How well do first-principles methods describe C8H16Au2N8Zn (C2/m)?

Volume. Calculations give 10.21 Å³/atom with r²SCAN+rVV10. Measurements give 10.98 Å³/atom (200 K, diffraction) and 11.16 Å³/atom (293 K, diffraction).